Simulation summary

When ClFHNa₃ (#12) is calculated with HSEsol, the theoretical band gap is 4.6 eV.
When Pd₈Si (palladium silicide) (#139) is calculated with DFT (PBEsol), the volume is 14 Å³ per atom.
We ran r2SCAN+D3(BJ) on a neutral Cs interstitial in Cs4AuBr3 (Cmmm) (32-atom cell, from the pure elements) and found that its defect formation energy is 1.3 eV.
We ran DFT (PBEsol) on the (110) face of Sc-Ni-Zn compound ScNi₂Zn (#123) (6.6 Å film) and found that its surface energy is 1.4 J/m².
When Cd₃Mg₂Se₂Te₃ (010) (#8) (6.7 Å film) is calculated with PET-MAD-S 1.6 (machine-learned potential), the surface energy is 0.4 J/m².
We ran AM05 on the (110) face of Sc-Pt-In compound Sc₄PtIn₃ (#123) (6.8 Å film) (remark: doubtful) and found that its density of states within about 0.2 eV of the Fermi level is 0.907 states/eV per atom.
When Sc₂SeSi (112̄0) (#166) (3.8 Å film) is calculated with r2SCAN meta-GGA, the ionization potential is 4.5 eV.
We ran HSE06 hybrid DFT on neutral Oᵢ in RbZn₄P₃ (rubidium zinc phosphide) (#166) (32-atom cell, from the pure elements) (remark: doubtful: it includes the strain energy of another functional's geometry) and found that its defect formation energy is -1.7 eV.
We ran WC on neutral V_{O} (site 1 of 2) in K₂AuAgO₄ (potassium gold silver oxide) (#38) (32-atom cell, from the pure elements) (remark: doubtful: it includes the strain energy of another functional's geometry) and found that its defect formation energy is 1.6 eV.
We ran vdW-DF-C09 on MoCu5 (P2/m) and found that its density of states within about 0.4 eV of the Fermi level is 0.550 states/eV per atom.
When MgCu₂O₃ (magnesium copper oxide) (#59) is calculated with DFT (PBEsol), the density of states within about 0.4 eV of the Fermi level is 0.346 states/eV per atom.
We ran PET-MAD-S 1.6 (machine-learned potential) on Cd₅SSe₂Te₂ (010) (#8) (6.6 Å film) and found that its surface energy is 0.4 J/m².
We ran HSEsol on the (110) face of Hf-Ta-Ir compound HfTa₄Ir₅ (#123) (4.1 Å film) and found that its theoretical band gap is 0.0 eV.
We ran r2SCAN+SOC on Zr2TeSe (Amm2) and found that its volume is 22 Å³ per atom.
We ran rVV10 on Ge₃PbSe₄ (#6) and found that its energy of formation is -0.3 eV per atom.
We ran MS-B86bl on a neutral Co-on-Pt antisite in CoPtGe2 (P21/m) (32-atom cell) and found that its density of states within about 0.4 eV of the Fermi level is 0.332 states/eV per atom.
We ran PET-MAD-S 1.6 (machine-learned potential) on neutral V_{Zn} (site 2 of 2) in ordered Cd₀.₅Zn₀.₅Se (#160) (32-atom cell, from the pure elements) and found that its defect formation energy is 3.4 eV.
We ran DFT-LDA on the (100) surface of Zn5Se2Te3 (Imm2) (8.3 Å film) (remark: doubtful: it includes the strain energy of another functional's geometry) and found that its surface energy is 0.5 J/m².
We ran DFT (PBEsol) on Cu substituting for Co (next to 8 Co, 2 Ta and 2 Ti) in Ti2TaCo7Pt2 (P2/m) (1 in 14) (remark: doubtful: it relaxed to a cell whose proportions differ from the given one's by over 8%) and found that its density of states within about 0.4 eV of the Fermi level is 0.944 states/eV per atom, its spin polarisation near the Fermi level is -28.33 %, its net spin moment of the cell is 6.755 μB and its largest spin moment on one atom is 0.774 μB.
We ran OFR2 on P_{C} in HfW₂C₂ (hafnium tungsten carbide) (#166) (1 in 14) (remark: doubtful: it includes the strain energy of another functional's geometry) and found that its substitution energy is 1.5 eV.
When SmAsTe (Pnma) is calculated with SevenNet-l3i5 (machine-learned potential), the volume is 27 Å³ per atom. Experiment gives it a volume of 25.89 Å³/atom (293 K, diffraction).
We ran r2SCAN+rVV10 on Ni_{Ta} in Ta-Co compound Ta₂Co (#140) (1 in 16) and found that its density of states within about 0.4 eV of the Fermi level is 0.833 states/eV per atom.
We ran PBE0-1/3 on Cu₂InAlO₄ (copper indium aluminum oxide) (#44) and found that its theoretical widest gap near the Fermi level is 4.147 eV and its theoretical gap between filled and empty levels is 4.147 eV.
We ran optPBE-vdW on the (010) face of Nb₂Te₃ (niobium telluride) (#11) (5.4 Å film) and found that its theoretical smallest direct gap is 0.365 eV.